compound; symmetry; system; method; result; experiment
orthorhombic rubidium osmium tantalum oxide (Rb2OsTaO6); Imma; -; r²SCAN+rVV10; "max. AM spin splitting 0.15 eV; mean altermagnetic spin-splitting energy ⟨ΔE⟩ 0.029 eV; stabilization energy of the best altermagnetic state over the best non-altermagnetic state 2.5 meV per magnetic atom"; -
YAg2; I4/mmm; -; DFT-r2SCAN; "shear modulus of elasticity 32 GPa; elastic modulus 85 GPa"; -
LuRh3B2; P6/mmm; -; DFT-r2SCAN; bulk modulus K 232 GPa; -
Gd2AsCl2; P-3m1; -; r²SCAN+rVV10; average volume per atom 26.2 Å³/atom; -
RhTe6I3; R-3c; -; r²SCAN+D4; "density 5.94 g/cc; signed distance to the hull of all other phases (positive above) -38 meV atom⁻¹"; -
tetragonal sodium manganese oxide (NaMnO2); I4_1/amd; -; r²SCAN+U; "shear modulus of elasticity 77.8 GPa; elastic modulus 190 GPa"; -
monoclinic K2S2O7; Cm; -; DFT-r2SCAN; signed distance to the hull of all other phases (positive above) 30 meV atom⁻¹; -
tetragonal Sc4CSb2; I4/mmm; spin-paired calculation; DFT-r2SCAN; "density 4.93 g/cc; E_coh per atom 5.11 eV per atom; electronic DOS g(EF) 0.976 per eV per atom"; -
hexagonal intermetallic Na3Au; P6_3/mcm; -; DFT-PBE; "density 3.47 g/cc; E_coh per atom 1.71 eV per atom; electronic DOS g(EF) 0.40 per eV per atom"; -
orthorhombic LiThON; Pnma; -; DFT-r2SCAN; "density 7.61 g/cc; signed distance to the hull of all other phases (positive above) 17 meV atom⁻¹; E_coh per atom 6.10 eV per atom"; -
B2 ScCo; -; -; DFT-PBE; enthalpy of formation -0.36 eV per atom; -
Co9S8; Fm-3m; -; DFT-r2SCAN; "density 5.70 g/cc; E_coh per atom 4.32 eV per atom; electronic DOS g(EF) 0.299 per eV per atom"; density = 5.22 g/cm³ (cobalt pentlandite, from X-ray cell, natural mineral), cohesive energy = 4.23 eV per atom
trigonal Eu2SeF2; P-3m1; -; DFT-r2SCAN; enthalpy of formation -3.35 eV per atom; -
rhombohedral ordered Na2Se0.75S0.25; R-3m; -; DFT-r2SCAN; total magnetic moment per atom 0.00 μB per atom; -
monoclinic Tl5AsS4; Cm; -; DFT-PBEsol; calculated energy gap 0.66 eV; -
cubic barium gadolinium oxide (BaGd2O4); Fd-3m; -; DFT-r2SCAN; "density 6.67 g/cc; signed distance to the hull of all other phases (positive above) 28 meV atom⁻¹; E_coh per atom 6.51 eV per atom"; -
monoclinic LiGd4O2N3; C2/m; -; DFT-r2SCAN; total magnetic moment per atom 0.00 μB per atom; -
rhombohedral strontium vanadium iodide (SrVI6); R3; -; r²SCAN+rVV10; "largest atomic magnetic moment 1.37 μB; magnetisation μ0M 0.04 T; min(E_non-FM) − EFM 5 meV per magnetic atom"; -
cubic strontium hydride (SrH2); Fm-3m; -; HSEsol; "calculated Eg (direct) 3.80 eV; density 3.05 g/cc; signed distance to the hull of all other phases (positive above) 34 meV atom⁻¹"; SrH2 (orthorhombic, Pnma): density = 3.26 g/cm³
trigonal ordered Mg0.25Zn0.75S; P3m1; -; r²SCANh; "calculated Eg (direct) 3.28 eV; density 3.70 g/cc; signed distance to the hull of all other phases (positive above) 55 meV atom⁻¹"; Mg0.25Zn0.75S (alloy, P63mc): band gap = 3.95 eV (film, 300 K, optical transmission)
orthorhombic lithium vanadium molybdenum chloride (LiVMoCl6); Fdd2; -; DFT-PBE; enthalpy of formation -1.20 eV per atom; -
tetragonal barium beryllium oxide (BaBeO2); I4/mcm; -; r²SCAN+rVV10; average volume per atom 15.4 Å³/atom; -
gamma-NaAlO2; -; -; DFT-PBEsol; calculated Eg (direct) 3.63 eV; -
monoclinic cobalt manganese chromium oxide (CoMnCrO4); C2/c; transition: Curie; r²SCAN+U fit to orders; Weiss constant from a fit to ordered spin states -255 K; -